Calculated properties

At the HSE06 level, Mg3Zn2Se5 (No. 166) shows a volume of 19.8 Å³ per atom.
According to GGA-PBEsol, InAl5P3Sb3 (No. 156) has a lowest zone-center optical phonon frequency (negative if imaginary) of 27.96 cm⁻¹.
According to PET-MAD-S 1.6 (machine-learned potential), MgZnS2 (No. 115) has a volume of 21.1 Å³ per atom.
At the SevenNet-l3i5 (machine-learned potential) level, K5AgO2S (No. 123) shows an arithmetic mean of the Voigt and Reuss shear moduli of 11.52 GPa, a Young's modulus (Voigt–Reuss–Hill average) of 29.87 GPa, an elastic modulus C11 of 43.93 GPa, an elastic modulus C12 of 6.85 GPa, an elastic modulus C13 of 14.49 GPa and an elastic modulus C33 of 68.24 GPa.
At the DD-r2SCANH+SOC level, CdSbO2F (No. 11) shows a calculated E_gap of 4.08 eV.
According to PBEsol+D3, Mg2CdTeSe2 (Cc) (remark: doubtful: it includes the strain energy of another functional's geometry) has an enthalpy of formation of -0.85 eV/atom.
According to r²SCAN, Co3Ag2Cu (No. 12) has a total magnetic moment per atom of 0.90 μB/atom.
At the r²SCAN level, MnFeAs4 (No. 10) (remark: doubtful: it relaxed to a cell whose proportions differ from the given one's by over 8%) shows a volume of 16.6 Å³ per atom.
At the r²SCAN level, BaZnGe (P63/mmc) (+1.6% biaxial strain in the (0001) plane) shows an average DOS within approximately ±0.2 eV of the Fermi level of 0.148 states/eV per atom, an E_strain of 3.929 meV per atom and a mean biaxial stress (tension positive) of 1.478 GPa.
According to r²SCAN, ScWB2 (Amm2) has an enthalpy of formation of -0.58 eV/atom.
According to rigid-ion Morse (force field), magnesium monoxide (No. 166) has a volume of 9.6 Å³ per atom. In the lab, MgO (Fm-3m) shows a volume of 9.35 Å³/atom (300 K, diffraction).
At the M08-SO level, As2S2Se (No. 160) (using the Sb2S2Se cell parameters) shows a calculated E_gap of 2.70 eV. In experiments on unstrained As2S2Se (amorphous), the optical gap is 1.79 eV (298 K, glass; edge at 15% transmission, 0.178 cm thick (absorption about 8 cm-1), optical transmission).
According to HISS, BaSrZr2O6 (No. 44) (remark: without LO-TO splitting) has a highest phonon wavenumber at q = 0 (without LO–TO splitting) of 829 cm⁻¹.
At the HSE06 level, palladium diphosphide (No. 15) shows a calculated direct gap Eg,dir of 1.421 eV.
At the r2SCAN+rVV10 level, LaCoAl5 (No. 123) (under 1.5 GPa pressure) shows a calculated E_gap of 0.00 eV.
At the r2SCAN+rVV10 level, LaTiPd2Zn (No. 119) shows a calculated E_gap of 0.00 eV.
At the PET-MAD-S 1.6+D3(BJ) (machine-learned potential) level, Au2BrI (No. 113) shows a lowest zone-center optical phonon frequency (negative if imaginary) of 21.58 cm⁻¹.
According to HSE12s+SOC, LaInAlGe2 (No. 156) (using the SrInAlGe2 cell parameters) has an average DOS within approximately ±0.2 eV of the Fermi level of 0.418 states/eV per atom.
At the PET-OMat-S (machine-learned potential) level, MgZn3Te4 (P-43m) shows an enthalpy of formation of -0.57 eV/atom.
According to r²SCAN, Pt3Ag2 (P-3m1) has a volume of 15.9 Å³ per atom.
At the HSE06 level, Nb2Mo3 (R-3m) shows an enthalpy of formation of -0.13 eV/atom.
According to r²SCAN, K3NaS2 (No. 115) has an enthalpy of formation of -1.23 eV/atom.
At the HSE12 level, cubic antiperovskite Sr3SnO (+0.8% [001] uniaxial strain) shows a volume of 27.3 Å³ per atom.
According to PET-OMAD-S (machine-learned potential), AgCuAl2O4 (No. 187) (ε_biax = +1% in the (0001) plane) has a volume of 10.6 Å³ per atom.